formula  space group  case  measured  functional  remark  result
triclinic C₆H₁₆B₂Cl₄N₂  P1̄, triclinic  (001) biaxial strain, ε = +3%  -  rVV10  -  total energy per atom referenced to zero strain 1.358 meV atom⁻¹; average in-plane stress (tensile positive) 0.671 GPa
monoclinic TaNb₃As₂N₂  Cm, monoclinic  under an applied pressure of 3 GPa  -  PET-OMat-S (machine-learned potential)  -  volume per atom 14.1 Å³ per atom
In5GaAs3Sb3  Pmm2  +0.75% biaxial strain in the (100) plane  -  r²SCAN  -  power reflection coefficient at 589 nm 39.30 %; optical constant n at 589 nm 3.933; optical constant n at 193 nm 0.939; k (193 nm) 2.224
orthorhombic Ti₃V₂Hf₃  Immm, orthorhombic  under an applied pressure of 12 GPa  -  GGA-PBEsol  -  calculated VBM–CBM gap 0.00 eV
gamma-bismuth pyrostannate  -  (110) biaxial strain, ε = -1%  -  GGA-PBEsol  doubtful  reciprocal of the direction-averaged inverse hole effective mass 2.900 mₑ
tetragonal Zr₅Mn₃  P4/mmm, tetragonal  -  -  GGA-PBEsol  -  length of lattice vector a 3.175 Å; lattice parameter c 13.55 Å; ρ_calc 7.550 g/cm³; average nearest-neighbour interatomic distance 2.699 Å
cubic Ba₂PbUO₆  Fm3̄m, cubic  -  -  r2SCAN0  -  calculated E_g (direct) 3.548 eV
SrBi2O4  C2/m  -3% biaxial strain in the (100) plane  -  HSE06+D3  -  maximum first-shell bond length around bismuth 2.226 Å; lattice strain Δd/d_0 of the (100) planes 0.950 %
Hf4Ni4TlInSb2  I-4  -  -  SCAN+rVV10  doubtful: it includes the strain energy of another functional's geometry  ΔH_f -0.66 eV per atom
Ag2SiTe3  Imm2  -  -  MACE-MPA-0 (machine-learned potential)  -  ΔH_f -0.10 eV per atom
hexagonal MgZnGe  P6₃/mmc, hexagonal  -  -  r²SCAN  -  length of lattice vector a 4.150 Å; lattice parameter c 7.481 Å; ρ_calc 4.831 g/cm³; average nearest-neighbour interatomic distance 2.611 Å
triclinic Ag₂CdZn₃Ga₂S₈  P1, triclinic  under an applied pressure of 2 GPa  -  revPBE0  -  calculated E_g (direct) 3.546 eV
orthorhombic Ga₄CO₄  Cmc2₁, orthorhombic  -  -  SevenNet-l3i5 (machine-learned potential)  -  volume per atom 14.2 Å³ per atom
BaMg2LaFe  P4/mmm  P4/mmm order  -  PBEsol+DMFT  -  maximum long-time d-shell magnetic moment in the paramagnetic phase 0.544 Bohr magnetons; largest equal-time local magnetic moment of any d shell 1.770 Bohr magnetons; quasiparticle mass enhancement 1.314
W3Mo2  Fmmm  +1.5% uniaxial strain along [001], other dimensions held  -  GGA-PBEsol  doubtful  total energy per atom referenced to zero strain 5.103 meV atom⁻¹
tetragonal BaCa₂NP  P4/mmm, tetragonal  under an applied pressure of 6 GPa  -  OFR2  -  volume per atom 22.0 Å³ per atom
27H-SiC  P3m1  +0.5% uniaxial strain along [11-20]  unstrained SiC (cubic, F-43m): smallest direct gap = 6.0 eV (300 K)  HSE  -  calculated E_g (direct) 4.065 eV; total energy per atom referenced to zero strain 0.395 meV atom⁻¹; uniaxial stress (tension positive) 2.454 GPa
monoclinic C₄H₄O₂  P2₁, monoclinic  under an applied pressure of 2 GPa  -  DFT-LDA  -  average electron effective mass 1.64 mₑ
NaCl-type mercury oxide  -  -  HgO (Imm2): volume = 16.13 Å³/atom (diffraction)  r2SCAN+D3(BJ)  -  volume per atom 14.3 Å³ per atom
monoclinic CoPt₃Mn₄  C2/m, monoclinic  -  -  HSEsol  not the ground state  net magnetic moment μ 2.47 μB per atom
orthorhombic BaAuGa₂  Cmcm, orthorhombic  -  -  HSE  without LO-TO splitting  highest phonon wavenumber at q = 0 (without LO–TO splitting) 172 cm-1
SnTe2  Pa-3  -1.5% biaxial strain in the (111) plane  -  HSE  -  total energy per atom referenced to zero strain 0.984 meV atom⁻¹; average in-plane stress (tensile positive) -0.265 GPa
cubic MgNi₂Al  Fm3̄m, cubic  -  -  r²SCAN  -  volume per atom 12.5 Å³ per atom
orthorhombic AuCuZn₂  Pmmn, orthorhombic  (001) biaxial strain, ε = -0.8%  -  r²SCAN  -  calculated VBM–CBM gap 0.00 eV
tetragonal K₂UO₄ (potassium uranate)  I4/mmm, tetragonal  -  -  GGA-PBEsol  without LO-TO splitting  highest phonon wavenumber at q = 0 (without LO–TO splitting) 684 cm-1
cubic AsTe  Fm3̄m, cubic  -1% strain applied along the [001] axis  -  MACE-MPA-0 (machine-learned potential)  -  volume per atom 25.6 Å³ per atom
rhombohedral Sc₃VRu₄  R3̄m, rhombohedral  (0001) biaxial strain, ε = -1.5%  -  GGA-PBEsol  -  density of states N(E) averaged over approximately E_F ± 0.2 eV 0.557 states/eV per atom; total energy per atom referenced to zero strain 6.108 meV atom⁻¹; average in-plane stress (tensile positive) -4.266 GPa
trigonal RbTlAg₂Te₂  P3̄m1, trigonal  -  -  B3PW91  -  calculated E_g (direct) 1.512 eV
tetragonal MgScAlTe₄  I4̄, tetragonal  +1% strain applied along the [110] axis  -  r2SCANh  -  calculated E_g (direct) 2.580 eV
tetragonal Ti₂Co₅NiAl₄  I4/mmm, tetragonal  +1.5% strain applied along the [001] axis  -  HISS  doubtful: the cells may differ in a second way, such as a distortion that only some of them made, so their differences needn't come from the stated change  volume per atom 11.6 Å³ per atom
Zr5Pt3  P-4m2  -  Zr5Pt3 (P63/mcm): Debye temperature = 190 K (from the heat capacity, on a polycrystal)  PET-MAD-S 1.6 (machine-learned potential)  -  single-crystal elastic constant C44 18.72 GPa; Poisson's ratio (Voigt–Reuss–Hill average) 0.380; longitudinal sound velocity v_l (polycrystalline) 3.945 km/s; S-wave velocity of the polycrystalline material 1.738 km/s; θ_D from elastic constants 218.3 K
chalcopyrite silver aluminum diselenide  I4̄2d, tetragonal  (001) biaxial strain, ε = -0.5%  unstrained AgAlSe2 (I-42d): volume = 23.83 Å³/atom (diffraction)  HSE  -  volume per atom 24.7 Å³ per atom